SnGe4SeTe4 in No. 160 by HSEsol => calculated VBM–CBM gap 0.67 eV
Mn4AlSiO8 in P-1 by r²SCAN => magnetization M 0.07 μB per atom
Hf2WMo3N6 in P3m1, at 4 GPa by GGA-PBEsol => V/N 10.3 A^3/atom
NbHfBa2O6 in No. 123, +6.75% shear strain between [001] and [110] by LAK => calculated VBM–CBM gap 0.00 eV
Sn2S3Te in No. 166 by GGA-PBEsol => V/N 25.5 A^3/atom
Ga2Sb2Se3Te3 in No. 12 by MACE-MPA-0 (machine-learned potential) => V/N 30.4 A^3/atom
MoWS3Te in No. 156 by GW (G₀W₀@LDA) => calculated VBM–CBM gap 0.99 eV
HfTiCN in No. 123 by SevenNet-l3i5 (machine-learned potential) => wavenumber of the lowest-lying optical phonon at the Brillouin zone centre (negative if imaginary) 179.4 cm^-1
PtTiTe4 in No. 10 by r²SCAN => density of states within about 0.2 eV of the Fermi energy 0.448 states/eV per atom, degree of spin polarisation around E_F 40.38 %, largest atomic spin magnetic moment 0.255 μB
Hf2CN in No. 166, +1.5% uniaxial strain along [0001], other dimensions held by GGA-PBEsol => density of states within about 0.2 eV of the Fermi energy 0.233 states/eV per atom, strain energy 3.992 meV per atom, axial stress under uniaxial loading (tensile positive) 7.292 GPa
VS2, sheet by GGA-PBE => average two-dimensional elastic modulus E_2D 91.80 N/m, largest atomic spin magnetic moment 0.882 μB
cesium strontium chloride (CsSrCl3) in No. 8, -0.75% uniaxial strain along [100] by optB88-vdW (remark: doubtful) => hole effective mass (harmonic mean over directions) 2.109 m_e, strain energy 0.148 meV per atom, axial stress under uniaxial loading (tensile positive) -0.179 GPa
SnGe2O6 in No. 1, P1 order with 67% unlike pairs by GGA-PBEsol (remark: doubtful: it includes the strain energy of another functional's geometry) => configurational energy relative to the ordered C2 structure containing 67% unlike pairs -0.133 meV per atom
MgIrAs2 in R3m by GGA-PBE => density of states within about 0.2 eV of the Fermi energy 0.535 states/eV per atom, mean Fermi speed 4.727 10⁵ m/s
cubic lead titanium oxide, started as Pm-3m by GGA-PBEsol => cell length a 3.917 Å, calculated density 8.374 g/cc, mean nearest-neighbor separation 2.121 Å, minimum distance from Pb to any other atom 2.770 Å [experiment: a = 3.96 Å (cubic perovskite); PbTiO3 (P4mm): density = 7.94 g/cm³]
Ta5Ge3 in I4/mcm by PET-OMat-S (machine-learned potential) => V/N 16.8 A^3/atom
Ga2Ni2CaLi in No. 63 by GGA-PBE => V/N 16.3 A^3/atom
Ni2SSe in No. 187 by MACE-MPA-0 (machine-learned potential) => wavenumber of the lowest-lying optical phonon at the Brillouin zone centre (negative if imaginary) 69.33 cm^-1
SnMnCsO4 in No. 33 by PBE+U => magnetization M 0.57 μB per atom
Al in Fm-3m by CHGNet 0.3.0 (machine-learned potential) => V/N 16.5 A^3/atom [experiment: volume = 16.60 Å³/atom (diffraction)]
ScYB2O6 in No. 148, +3% biaxial strain in the (0001) plane, other dimensions held by GGA-PBE => calculated direct gap E_g,dir 4.202 eV
CoMnS2 in No. 166, -1% uniaxial strain along [0001] by GGA-PBEsol => V/N 13.4 A^3/atom
zirconium(IV) sulfide (ZrS2), 2D sheet, -0.75% uniaxial strain along a shortest lattice vector by HSE => electron affinity 5.14 eV
Au3CsO2 in No. 164 by PBE+U (remark: without LO-TO splitting) => highest-frequency Γ mode without LO–TO splitting 509 cm^-1
hcp platinum by r²SCAN => V/N 15.4 A^3/atom [experiment: Pt (Fm-3m): volume = 15.08 Å³/atom (diffraction)]
Bi2Rb3K3 in No. 187 by MACE-MPA-0 (machine-learned potential) => V/N 49.8 A^3/atom
bcc Fe in Im-3m by GGA-PBEsol => compression modulus 229 GPa [experiment: bulk modulus = 168.3 GPa (300 K)]
Na3Ag3O2I2 in P-4m2, +2% biaxial strain in the (001) plane, other dimensions held by GGA-PBEsol => CBM effective mass 0.23 m_e
Sc2AlN3 in No. 71 by GGA-PBE (remark: doubtful) => wavenumber of the lowest-lying optical phonon at the Brillouin zone centre (negative if imaginary) 42.05 cm^-1
Ti3Pt2NiGe3 in I-4m2, +1.2% biaxial strain in the (001) plane by GGA-PBE => hole effective mass (harmonic mean over directions) 0.735 m_e, strain energy 2.354 meV per atom, average in-plane normal stress (+ tensile, − compressive) 2.164 GPa
sillimanite (Al2SiO5) by GGA-PBEsol => CBM effective mass 0.42 m_e
PdBa2O3 in No. 71 by GGA-PBE (remark: doubtful) => density of states within about 0.2 eV of the Fermi energy 0.151 states/eV per atom